{"compound": "HfVS₂Se₂", "space_group": "No. 8", "method": "r2SCAN+D3(BJ)", "lattice constant a [Å]": 13.44, "lattice constant b [Å]": 3.522, "lattice constant c [Å]": 6.100}
{"compound": "Mn3Fe2Si3", "space_group": "P63/mcm", "experiment": "a = 6.853, c = 4.756 Å (hexagonal Mn5Si3-type, single crystal, 300 K, synchrotron single-crystal X-ray diffraction)", "method": "DFT-r2SCAN", "lattice constant a [Å]": 6.915, "lattice constant c [Å]": 4.701}
{"compound": "RhCo₇", "space_group": "No. 225", "method": "DFT-r2SCAN", "lattice constant a [Å]": 7.146}
{"compound": "Pd₅AuIn₂", "space_group": "No. 139", "method": "DFT-r2SCAN", "lattice constant a [Å]": 5.799, "lattice constant c [Å]": 7.799}
{"compound": "Fr2GeP2", "space_group": "Ibam", "system": "Nb substituting for Ge, 10% Nb", "method": "DFT-HSE06", "lattice constant a [Å]": 7.796, "lattice constant b [Å]": 14.63, "lattice constant c [Å]": 6.418, "mean distance from the doped site to its 4 nearest neighbours [Å]": 2.427, "change in volume per atom [%]": 0.357}
{"compound": "ZnGa₂SSe₃", "space_group": "No. 1", "method": "DFT-r2SCAN", "lattice constant a [Å]": 5.498, "lattice constant b [Å]": 5.516, "lattice constant c [Å]": 6.636}
{"compound": "EuMg2H6", "space_group": "P4/mmm", "system": "Pb substituting for Mg, 1 in 8", "method": "DFT-PBEsol", "lattice constant a [Å]": 3.663, "lattice constant c [Å]": 8.009, "mean distance from the doped site to its 5 nearest neighbours [Å]": 2.226, "change in volume per atom [%]": -0.584}
{"compound": "PbHfO3", "space_group": "P-1", "method": "DFT-r2SCAN", "lattice constant a [Å]": 3.993, "lattice constant b [Å]": 5.845, "lattice constant c [Å]": 6.998}
{"compound": "CoPt₂Al₄", "space_group": "No. 166", "method": "DFT-r2SCAN", "lattice constant a [Å]": 4.169, "lattice constant c [Å]": 20.31}
{"compound": "Pt₂Ge", "space_group": "No. 157", "method": "DFT-r2SCAN", "lattice constant a [Å]": 6.725, "lattice constant c [Å]": 3.556}
{"compound": "Hf5SSe9", "space_group": "Cm", "method": "r2SCAN+D3(BJ)", "lattice constant a [Å]": 32.29, "lattice constant b [Å]": 3.736, "lattice constant c [Å]": 6.178, "density [g/cm³]": 7.287, "mean distance to the nearest neighbour [Å]": 2.633, "β of the conventional cell [°]": 90.10}
{"compound": "Rb₂ZrCl₄Br₂", "space_group": "No. 12", "system": "Zr-site Y, 1 out of 4", "method": "DFT-r2SCAN", "lattice constant a [Å]": 12.72, "lattice constant b [Å]": 7.434, "lattice constant c [Å]": 7.433, "mean distance from the doped site to its 6 nearest neighbours [Å]": 2.669, "change in volume per atom [%]": 0.390}